DFT results

According to LDA, Te2 W1 in No. 160 (biaxially strained by -1.5% in the (0001) plane) has an elastic strain energy of 5.838 meV/atom and an average in-plane stress (tensile positive) of -2.589 GPa.

According to PET-OMat-S (machine-learned potential), Al4AsSb3 in Amm2 has a modulus of rigidity (Hill average) of 29.41 GPa, a Hill Young's modulus EH of 74.29 GPa, a ν_VRH of 0.263, an empirically estimated Vickers hardness of 4.441 GPa, a polycrystalline longitudinal sound velocity of 4.786 km/s and an aggregate shear-wave velocity VS of 2.713 km/s.

According to LC-ωPBE, As2 Ga4 P1 Sb1 in No. 82 has an elastic tensor component C33 of 142.8 GPa, an elastic tensor component C44 of 70.71 GPa, a ν_VRH of 0.242, an empirically estimated Vickers hardness of 8.462 GPa, a polycrystalline longitudinal sound velocity of 5.520 km/s and an aggregate shear-wave velocity VS of 3.220 km/s.

According to r2SCAN, inverse perovskite Sc₃InN has an atomic volume of 17.7 Å^3/atom. In experiments on Sc3InN (Pm-3m), the volume is 17.60 Å³/atom (diffraction).

At the HSE06 level, B3N2P in I-4m2 (at 6 GPa) shows a calculated Eg^dir of 2.678 eV.

According to HSE06, Ag3 S3 Ta1 Te1 in No. 160 has a calculated Eg^dir of 2.998 eV.

According to MACE-MPA-0 (machine-learned potential), Cu2 Ge1 Pt3 in No. 65 (lattice parameters set to Ni₃Cu₂Ge values) has a lowest optical phonon frequency at Γ (imaginary shown as negative) of 119.0 cm⁻¹.

According to PET-OMAD-S (machine-learned potential), Ga1 Mg2 Pt1 Sr1 in No. 107 has a bulk elastic modulus of 52 GPa.

According to HSE06, Cs1 I3 Pd1 in No. 12 has an atomic volume of 47.4 Å^3/atom.

At the r2SCAN level, MoN in P63/mmc (+2.4% biaxial strain in the (11-20) plane) shows a lowest optical phonon frequency at Γ (imaginary shown as negative) of 94.88 cm⁻¹.

According to PBEsol, ZrPd2Zn3 in P4mm has an atomic volume of 15.1 Å^3/atom.

At the HSE06 level, Cr1 Pb1 Ru2 in No. 166 shows an atomic volume of 15.4 Å^3/atom.

According to SG4, Ba1 Mg5 P4 in No. 164 has an elastic tensor component C13 of 33.56 GPa, an elastic tensor component C33 of 104.1 GPa, an elastic tensor component C44 of 39.43 GPa, a ν_VRH of 0.268, a polycrystalline longitudinal sound velocity of 5.959 km/s and an aggregate shear-wave velocity VS of 3.354 km/s.

At the HISS level, Ga1 Rh1 Sr1 in No. 129 (biaxially strained by -0.75% in the (001) plane) shows a lowest optical phonon frequency at Γ (imaginary shown as negative) of 93.64 cm⁻¹.

According to LDA, Mg1 O6 Se1 Sn1 in No. 149 has an elastic tensor component C33 of 171.4 GPa, an elastic tensor component C44 of 47.73 GPa, a ν_VRH of 0.290, a polycrystalline longitudinal sound velocity of 6.377 km/s, an aggregate shear-wave velocity VS of 3.468 km/s and a Debye temperature (elastic) of 522.7 K.

At the r2SCAN0 level, B1 P1 S4 in No. 23 shows a calculated energy gap of 4.03 eV. In experiments on B1 P1 S4 (alloy, Ibam), the band gap is 3.3 eV (UV-vis-NIR spectroscopy).

At the mBEEF level, Au1 Cu1 Hf1 Ti1 in No. 99 shows an atomic volume of 16.4 Å^3/atom.

According to r2SCAN, Al3 Ti2 W1 in No. 10 has a cell parameter a of 4.054 angstrom, a b of 4.191 angstrom, a c of 5.873 angstrom, a calculated density of 6.392 g/cm3, an average distance from each atom to its closest neighbor of 2.706 angstrom and a mean interatomic distance between tungsten and its 12 nearest neighbouring atoms of 2.793 angstrom.

At the r2SCAN level, RbNa3Te2 in P-3m1 (on the lattice of RbAg3Te2) shows a lowest optical phonon frequency at Γ (imaginary shown as negative) of -125.2 cm⁻¹, a ⟨ε∞⟩ of 4.620 and an orientationally averaged refractive index in the long-wavelength limit of 2.150.

According to r2SCAN, MgCu2HfTe4 in I-42m (remark: doubtful) has a mh* (harmonic average over directions) of 0.962 mₑ.

According to r2SCAN, Cu2 Mg3 Rh1 in No. 164 has an atomic volume of 15.0 Å^3/atom.

At the optB88-vdW level, As1 Bi1 Se1 Zn1 in No. 160 shows an atomic volume of 29.9 Å^3/atom.

According to vdW-DF3-opt1, As1 Na2 Rb1 in No. 225 has a formation energy from the elements of -0.39 eV per atom.

At the r2SCAN level, In3 La2 Sc1 Te6 in No. 8 (remark: doubtful) shows a CBM effective mass of 0.60 mₑ.

According to r2SCAN, Mo1 V3 in No. 225 (remark: without LO-TO splitting) has a top zone-centre optical mode of 286 cm⁻¹.

According to vdW-DF3-opt1, H2 S3 Se1 Y2 in No. 6 (+1.5% axial strain in the [010] direction) has an elastic strain energy of 1.033 meV/atom and a uniaxial stress (tension positive) of 1.079 GPa.

At the r2SCAN level, Ba1 Ge1 P2 S8 in No. 12 shows an electronic DOS in a window of about ±0.4 eV centered on the Fermi energy of 0.144 states/eV per atom.

According to r2SCAN+D3(BJ), Ga2 In2 S1 Se3 in No. 6 (biaxially strained by -2% in the (001) plane) (remark: without LO-TO splitting) has a top zone-centre optical mode of 315 cm⁻¹.

According to r2SCAN+rVV10, Cd1 Pb1 Se1 Te1 in No. 156 (under 1.5 GPa pressure) has an atomic volume of 31.9 Å^3/atom.

According to r2SCAN+D3(BJ), ZrO2 in P42/nmc (+1.5% shear strain between [100] and [001]) has a calculated energy gap of 4.61 eV. In the lab, unstrained ZrO2 (tetragonal, P42/nmc) shows a band gap of 5.8 eV.

According to HISS+SOC, La1 Pd1 Si1 in No. 187 (+1.2% axial strain in the [11̄00] direction) has an electronic DOS in a window of about ±0.2 eV centered on the Fermi energy of 0.533 states/eV per atom, a ⟨vF⟩ of 5.287 10⁵ m/s, an elastic strain energy of 0.902 meV/atom and a uniaxial stress (tension positive) of 1.003 GPa.

According to r2SCAN+D3(BJ), 3R-MoSSe (biaxially strained by +1.5% in the (0001) plane) has an out-of-plane strain ε⊥ for the (0001) orientation of -0.855 %.